Computed values

SrMgAg (Pnma, #62) by PET-MAD-S 1.6 (machine-learned potential) => wavenumber of the lowest-lying optical phonon at the Brillouin zone centre (negative if imaginary) 50.34 cm⁻¹
ilmenite-type magnesium metagermanate, P substituting for O, 1 out of 24 by r2SCAN+D3(BJ) (remark: doubtful) => computed maximum gap around the Fermi energy 1.641 eV; vs lab value: undoped MgGeO3 (Pbca): optical gap = 5.68 eV (polycrystal, 295 K, diffuse reflectance)
Ca2Zn3GaGe4 (P-4m2, #115), neutral Zn-on-Ge antisite defect (site 3 of 3), periodic cell with 30 atoms by DFT (PBEsol) => mean density of states in a window of roughly ±0.4 eV centred on E_F 0.281 states/eV per atom
KVCl6 (F-43m, #216) by r2SCAN meta-GGA => computed maximum gap around the Fermi energy 0.932 eV, computed HOMO-LUMO gap 0.932 eV
HfNbPtS6 (P3m1, #156), neutral S-on-Hf antisite defect, periodic cell with 36 atoms by r2SCAN+D3(BJ) => mean radial displacement of the defect's first coordination shell (positive outward) -0.056 Å, maximum host-atom displacement Δr_max 0.232 Å
CaLaNi4Ge2(11-20) surface (P-6m2, #187), 4.1 Å slab by HSE06 hybrid DFT (remark: doubtful: it includes the strain energy of another functional's geometry) => specific surface energy 1.31 J/m²
Mg2Ga10B3N3P12 (Cm, #8), far configuration by r2SCAN meta-GGA => lattice parameter a 6.171 Å, b 10.75 Å, unit-cell parameter c 15.35 Å, d_min(Mg–Mg) 6.003 Å
Sc2Mn2CSi2(100) surface (I4/mmm, #139), 3.8 Å slab by PBEsol+DMFT => largest local d moment surviving at long times in the paramagnet 3.443 μ_B, largest equal-time local magnetic moment of any d shell 3.610 μ_B
Hf2Zr2Al2C5 (Cm) by mTASK => mean density of states in a window of roughly ±0.4 eV centred on E_F 0.283 states/eV per atom
Cs2HfCl5I (I4mm, #107) by GW (G₀W₀@HSE06) => computed band-gap energy 5.95 eV
CaRuO4 (I41) by r2SCAN meta-GGA => largest atomic spin magnetic moment 0.906 μ_B
copper(II) aluminate spinel, Ir substituting for Al, with 25% iridium by r2SCAN+D3(BJ) => degree of spin polarisation around E_F -79.33 %, net spin magnetic moment per cell 2 μ_B, largest atomic spin magnetic moment 0.520 μ_B
Na4GaI5(110) surface (C2/m, #12), 8.6 Å slab by r2SCAN meta-GGA => specific surface energy 0.23 J/m²
strontium tin oxide (SrSnO3) (R-3c, #167), Si substituting for Sn, 1 out of 8 by HSE12s => computed maximum gap around the Fermi energy 3.727 eV, computed HOMO-LUMO gap 3.727 eV; vs lab value: undoped SrSnO3 (Pnma): band gap = 3.93 eV
Li4Sr4As3P (Pm, #6) by mTASK => reciprocal of the direction-averaged inverse hole effective mass 0.477 m_0
Y6ZnTe2 (P-62m, #189) by r2SCAN meta-GGA => mean density of states in a window of roughly ±0.4 eV centred on E_F 1.167 states/eV per atom
GeC (P2/m), neutral Ge vacancy (site 2 of 2), 32-atom cell, Ge-rich by MACE-MPA-0+D3(BJ) (machine-learned potential) (remark: doubtful: the cell, or its vacuum, may be too small for this result) => formation energy 2.10 eV
SnSi5 (Cmc2_1, #36), Ga substituting for Si (site 2 of 5), 1 out of 30 by DFT (PBEsol) => ΔE_sub 0.09 eV
NaSr2LaS4 (P2/m, #10), neutral Na-on-La antisite defect, pure-element reservoirs, 32-atom supercell by DFT (PBEsol) => formation energy 5.98 eV
Th3P4-type La3Se4, Ba substituting for La, 1 out of 12 by DFT (PBEsol) => ΔE_sub -0.06 eV
Mg3CoF8 (C2/m) by MACE-MPA-0 (machine-learned potential) => bulk modulus B 90 GPa
Rh2Cu3Ni3Pd4 (I4/mmm, #139) by BEEF-vdW => computed band-gap energy 0.00 eV
Cs2K2Mg4SbAs3 (I4mm, #107) by DFT (PBEsol) => CBM effective mass 0.15 m_0
CoPtNi2Al2 (P4mm, #99) by PBEsol+DMFT => largest local d moment surviving at long times in the paramagnet 0.754 μ_B, largest equal-time local magnetic moment of any d shell 1.545 μ_B
Ag3Cu (P-6m2), (11-20) surface, 4.2 Å film by r2SCAN+D4 => specific surface energy 1.33 J/m²
Al5P2As2Sb (R3m, #160) by r2SCAN meta-GGA => cell volume per atom 23.1 Å^3/atom
Fe5Al8 (I-43m), Au substituting for Fe (12-fold site), 1 in 10 by r2SCAN meta-GGA => lattice parameter a 8.861 Å, average distance from the dopant site to its 12 nearest neighbors 2.719 Å, atomic volume change ΔΩ/Ω_0 2.919 %
TiCu4Al (Cmmm) by HSE06 hybrid DFT (remark: doubtful: it includes the strain energy of another functional's geometry) => formation energy -0.18 eV per atom
CaYS2 (C2/m) by HSE06 hybrid DFT => cell volume per atom 21.7 Å^3/atom
Ba4As2O(100) surface (I4mm, #107), 12.6 Å slab by HSE06 hybrid DFT => EA 2.10 eV
Pb8SSe7 (Pmmm, #47), neutral vacant Pb site (site 4 of 4), periodic cell with 32 atoms by BLYP (remark: doubtful: the moment doesn't fit the electron count, so bands are partly filled on this k-mesh) => computed maximum gap around the Fermi energy 0.571 eV, computed HOMO-LUMO gap 0.000 eV
Zr3Au2Zn4, (001)-oriented film, ~14 Å slab cut parallel to the {10-11} planes of the hexagonal parent structure by HSE12s => computed band-gap energy 0.00 eV